Computed values

Crystal, Space group, Case, measured, Method, Incompressibility [GPa]
Al₆P₅As, No. 115, -, -, SevenNet-0 (machine-learned potential), 85
Eu₃GaO, No. 221, -, -, DFT (PBE), 50
YCd4SbO4, P4/mmm, -, -, PET-OMat-S (machine-learned potential), 75
ZrMoMnOs, No. 119, -, -, PET-OMat-S (machine-learned potential), 189
delta′-NbN, No. 194, starting from the NiAs-type structure, "NbN (hexagonal epsilon-NbN, P63/mmc): bulk modulus = 373.3 GPa (ceramic, 300 K, ultrasonic interferometry)", PET-MAD-S 1.6 (machine-learned potential), 276
Cu₂InAlO₄, No. 164, -, -, PBE+U+D3(BJ), 138
Cs₄Cr₂S₅, No. 8, -, -, PET-OMat-S (machine-learned potential), 11
CdZnSSe, R3m, -, -, MACE-MPA-0+D3(BJ) (machine-learned potential), 60
Al₂AsSb, No. 160, -, -, DFT (PBE), 55
Ta₃NbN₄, No. 15, -, -, PET-OMat-S (machine-learned potential), 344
Ni₃GaBi, No. 187, -, -, MACE-MPA-0 (machine-learned potential), 112
MgCo₂O₄, No. 59, -, -, DFT (PBE), 157
Re₃Cr₃Pt₂, No. 38, -, -, PET-OMat-S (machine-learned potential), 258
cubic Si₃N₄, -, -, "bulk modulus = 300 GPa (cubic spinel, isentropic, Birch-Murnaghan fit to shock data, zero-pressure density assumed, shock Hugoniot measurement)", DFT (PBEsol), 309
In₄Al₂P₅As, No. 25, -, -, DFT (PBEsol), 71
cubic GeTe, Fm-3m, -, "GeTe (rhombohedral, R3m): bulk modulus = 38.7 GPa (ceramic, 300 K, derived from ultrasonic sound velocities)", rev-vdW-DF2, 48
InSc₂N₃, No. 164, -, -, DFT (PBE), 186
AlAsO₄, No. 82, -, "AlAsO4 (trigonal, P3121): bulk modulus = 36 GPa", DFT (LDA), 24
marcasite-type RuSb₂, -, -, -, rev-vdW-DF2, 111
SnSi4, C2/m, on the lattice of GeSi4, -, DFT (PBEsol), 115
Nb₄SiCN₂, No. 12, -, -, SevenNet-0 (machine-learned potential), 167
MgZnSc₄O₈, No. 216, -, -, MACE-MPA-0 (machine-learned potential), 149
Al₅P₂As₃, No. 160, -, -, PET-OMat-S (machine-learned potential), 72
Ru4GeSi3, R3, -, -, PET-OMAD-S+D3(BJ) (machine-learned potential), 213